Simulation summary

Crystal  Space group  Method  Result  measured
orthorhombic francium zinc selenide Fr$_2$ZnSe$_2$  Ibam  r2SCAN+rVV10  average Bader charge of Fr 0.77 e; average Bader charge of Zn 0.75 e; average Bader charge of Se -1.15 e  -
SnMo6Te6  C2/m  r2SCAN+rVV10  DOS at the Fermi level (SOC included) 0.13 per eV per atom  -
tetragonal vanadium fluoride VF$_3$  I4$_1$/a  r2SCAN+U  volume 17.4 A^3/atom  VF3 (R-3c): volume 12.95 Å³/atom (diffraction)
Sr3Ga4O9  P-1  r2SCAN with spin–orbit coupling  valence-band spin splitting Δ$_v$ 0.00 meV; linear spin-splitting coefficient for holes 0.00 eV Å; conduction band spin-splitting energy 0.00 meV; conduction-band spin-splitting coefficient α 0.00 eV Å  -
rhombohedral RbBrF$_6$  R$\bar{3}$m  r2SCAN  nearest-neighbour Br–F distance 1.88 Å; nearest-neighbour Rb–F distance 2.97 Å  -
tetragonal Li$_2$CaGeSe$_4$  I$\bar{4}$2m  r2SCAN shifted to the HSE06 gap  long-wavelength index of refraction 2.38; high-frequency relative permittivity 5.67; RI at 589 nm 2.53; long-wavelength refractive-index anisotropy 0.046; refractive-index anisotropy at 589 nm 0.060; lowest photon energy with direct absorption coefficient α$_{dir}$ ≥ 1 μm⁻¹ 3.23 eV  -
tetragonal NiPd$_6$Pt intermetallic  P4/mmm  r2SCAN  mean Ni Bader volume 11.1 Å³; mean Pd Bader volume 14.7 Å³; mean Pt Bader volume 16.9 Å³  -
ScTiGa  P4/nmm  r2SCAN  unscreened Drude ħω_p 3.10 eV; lowest of the three principal unscreened plasma energies 1.69 eV; lowest volume plasmon energy E$_p$ 15.06 eV; −ε$_1$/ε$_2$ at 633 nm 0.27; solar absorptance of an opaque sample 44 %; T$_{lum}$ (film thickness 10 nm) 33 %  -
M-SbOF  -  r2SCAN+rVV10  average Bader charge of Sb 2.08 e; average Bader charge of O -1.29 e; average Bader charge of F -0.79 e  -
rhombohedral TlMn(PO$_4$)$_2$  R$\bar{3}$  HSE06  theoretical energy band gap 0.00 eV  -
rhombohedral BaCo(SeO$_4$)$_2$  R$\bar{3}$  r2SCAN+U  in-plane (ab) hole effective mass 4.0 m0  -
orthorhombic Ca$_3$La$_3$Pd$_4$ intermetallic  Amm2  r2SCAN  unscreened Drude ħω_p 2.21 eV; lowest of the three principal unscreened plasma energies 1.95 eV; lowest volume plasmon energy E$_p$ 7.61 eV; −ε$_1$/ε$_2$ at 633 nm 0.26; solar absorptance of an opaque sample 43 %; T$_{lum}$ (film thickness 10 nm) 34 %  -
CdI2-type SiS$_2$  P$\bar{3}$m1  r2SCAN  bandgap (r2SCAN, SOC not included) 1.73 eV  -
BaYGaS4  P21/m  r2SCAN+rVV10  valence-band separation E$_{v1}$ − E$_{v2}$ 0.31 eV  -
hexagonal hafnium ruthenium germanide HfRuGe  P$\bar{6}$2m  r2SCAN  Hf 5d PDOS at E$_F$ (states/eV/Hf atom) 0.36; Ru 4d PDOS at E$_F$ (states/eV/Ru atom) 0.48; Ge 4s PDOS at E$_F$ (states/eV/Ge atom) 0.014; Ge 4p PDOS at E$_F$ (states/eV/Ge atom) 0.16  -
La6As3TeS2  C2/m  r2SCAN+rVV10  ε″ (interband, 3 eV) 5.1; ε″ (interband, 5 eV) 7.4  -